Calculated properties

Zn₄CdMgO₆ (P3m1, #156), uniaxially strained by +0.5% along [11̄00] by HSE06@PBE → computed band gap 1.79 eV
TiO₂-II (Pbcn, #60), -1.5% isotropic strain within the (100) plane by MACE-MPA-0 (machine-learned potential) → mean atomic volume 10.4 A^3/atom [experiment: unstrained TiO2 (P42/mnm): volume 10.39 Å³/atom (300 K, diffraction)]
InGa3N4 (P3m1), +1% biaxial strain in the (0001) plane, other dimensions held by PBE → total energy per atom referenced to zero strain 2.886 meV per atom, mean in-plane stress (negative in compression) 3.526 GPa
Co₃RuSi₈ (R3̄m, #166), under an applied pressure of 8 GPa by r2SCAN → mean atomic volume 12.6 A^3/atom
Bi₂SrO₆ (P3̄1m, #162), uniaxially strained by -3% along [0001] by MACE-MPA-0 (machine-learned potential) → total energy per atom referenced to zero strain 2.682 meV per atom, axial stress under uniaxial loading (tensile positive) -1.679 GPa
Zn₂LaBaGe₂ (P6̄m2, #187) by MACE-MPA-0 (machine-learned potential) → formation energy -0.60 eV atom⁻¹
MnP-type NiSi, uniaxially strained by -1% along [010] by SevenNet-0 (machine-learned potential) → mean atomic volume 12.2 A^3/atom [experiment: unstrained NiSi (Pnma): volume 12.15 Å³/atom (diffraction)]
VMoS₂Se₂ (P6̄m2, #187) by LDA → DOS within ~0.2 eV of EF 0.428 states/eV per atom, degree of spin polarisation around EF -6.15 %, highest spin magnetic moment among all atomic sites 0.486 Bohr magnetons
CaIrO3 (Cmcm), at 8 GPa by optB88-vdW (remark: doubtful) → DOS within ~0.2 eV of EF 0.648 states/eV per atom, highest spin magnetic moment among all atomic sites 0.124 Bohr magnetons
ordered Ba₀.₅Ca₀.₅TiO₃ (P4/mmm, #123), uniaxial [100] strain of +2.25%, laterally clamped by PBEsol → total energy per atom referenced to zero strain 5.387 meV per atom, axial stress under uniaxial loading (tensile positive) 6.548 GPa
HgZn3SeSTe2 (Cm) by PBE → frequency of the lowest Γ-point optical mode (negative values denote imaginary frequencies) 24.81 cm-1
Ti₂WHfO₈ (Cmm2, #35) by SCAN → computed band gap 0.00 eV
GeSSe (Cc) by r2SCAN → computed band gap 1.91 eV
NiAl (R-3m), +4.5% biaxial strain in the (0001) plane by PBE → mean atomic volume 13.5 A^3/atom [experiment: unstrained NiAl (Pm-3m): volume 11.96 Å³/atom (diffraction)]
ZrGeSi2O8 (C2), C2 order with 50% unlike pairs by HSE06@PBE → computed band gap 6.56 eV
NaLiAu2Ge2 (Imm2), +1.6% biaxial strain in the (100) plane by r2SCAN → maximum distance from Li to its first-shell neighbors 3.680 Å, strain perpendicular to the (100) plane -1.748 %
AlMn₃ (Fm3̄m, #225) by WC (remark: not the ground state) → magnetic moment per atom 0.60 μ_B/atom
BaCs₄Br₆ (R3̄c, #167), uniaxially strained by +1.2% along [112̄0] by PBE → total energy per atom referenced to zero strain 0.190 meV per atom, axial stress under uniaxial loading (tensile positive) 0.107 GPa
ordered Nb₀.₂₅Ta₀.₇₅O₂ (Immm, #71) by PBEsol → DOS within ~0.4 eV of EF 0.419 states/eV per atom
In₃BiO₆ (R3, #146), uniaxially strained by +3% along [112̄0] by vdW-DF-cx → computed band gap 1.64 eV
InSc₂N₃ (Immm, #71) by WC → computed lowest direct bandgap 1.584 eV
HgZnTe2 (R3m), +2.4% biaxial strain in the (0001) plane, other dimensions held by PBEsol → average distance from each atom to its closest neighbor 2.716 Å, shortest Te nearest-neighbour distance 2.650 Å, maximum distance from Te to its first-shell neighbors 2.832 Å
ordered Sn₁.₅Ge₀.₅C (P3m1, #156) by r2SCAN → DOS within ~0.4 eV of EF 0.187 states/eV per atom
ordered W₀.₂₅Mo₀.₇₅S₂ (Pmm2, #25), +0.8% isotropic strain within the (001) plane by PBE+D3(BJ) (remark: doubtful) → effective mass of electrons 0.69 m_0